Within r2SCAN meta-GGA, AgBSe2 (Cc) (at 2 GPa) is found to have a calculated smallest direct gap of 1.337 eV.
Within DFT (PBEsol), Mg2BeSe3 (Cc) is found to have a calculated smallest direct gap of 2.706 eV.
Within GW (G0W0 from r²SCAN), SrCaCl4 (Cmmm) is found to have a calculated smallest direct gap of 8.675 eV.
Within MS-PBEl, zinc-blende ZnS (F-43m) (+0.5% biaxial strain parallel to (111)) is found to have a calculated smallest direct gap of 2.428 eV. In the lab, unstrained ZnS (β, F-43m) shows a band gap of 3.6 eV (0 K).
monoclinic gallium sesquioxide was studied in DFT-LDA, where its calculated smallest direct gap equals 2.223 eV. Experiment gives it a smallest direct gap of 4.9 eV (β, ARPES).
LiLaTe2 (P-3m1) was studied in GW (G0W0 from r²SCAN), where its calculated smallest direct gap equals 2.377 eV.
corundum-type diiridium trioxide was studied in HSE06 hybrid DFT, where its calculated smallest direct gap equals 2.804 eV and its hole mass (harmonic mean over directions) equals 3.656 m_e.
RhBiS (P213) was studied in B1WC, where its calculated smallest direct gap equals 1.499 eV.
Within HSE06 hybrid DFT, Rb2PbCl6 (P-3m1) (on the lattice of Cs2PbCl6) is found to have a calculated smallest direct gap of 2.735 eV.
Within r²SCAN+rVV10, CrSi2 (Fddd) (+3% biaxial strain in the (001) plane, other dimensions held) (remark: doubtful: the gap is so narrow that the bands may be crossed or inverted) is found to have a calculated smallest direct gap of 0.540 eV. As measured, unstrained CrSi2 (P6222) has a smallest direct gap of 0.67 eV (optical absorption).
elemental nitrogen (Cmcm) (uniaxially strained by +3% along [010], zero transverse strain) was studied in B1WC, where its calculated smallest direct gap equals 9.301 eV. Measurements on N2 (Pa-3) find an optical gap of 8.5 eV (film, 6 K, VUV absorption).
InGaAs2 (Pmn21) was studied in HISS, where its calculated smallest direct gap equals 0.967 eV. In the lab, Ga0.5In0.5As (alloy, F-43m) shows a band gap of 0.72 eV (polycrystal, 300 K, direct, n = 5e16 to 2.5e18 cm-3, photoconductivity).
rhombohedral indium(II) selenide (at p = 1.5 GPa) was studied in B1WC, where its calculated smallest direct gap equals 1.101 eV. When InSe (rhombohedral, R3m) at ambient pressure is measured, the smallest direct gap is 1.35 eV.
SOCl2 (P21/m) (at 4 GPa) was studied in HSE06+D3(BJ), where its calculated smallest direct gap equals 4.718 eV.
Within TASK, Na2GaI3 (Immm) is found to have a calculated smallest direct gap of 3.693 eV.
LiNbO3-type lithium metatantalate (+3% biaxial strain parallel to (0001)) was studied in DD-r²SCANH, where its calculated smallest direct gap equals 5.831 eV. As measured, unstrained LiTaO3 (R3c) has a smallest direct gap of 4.9 eV (298 K).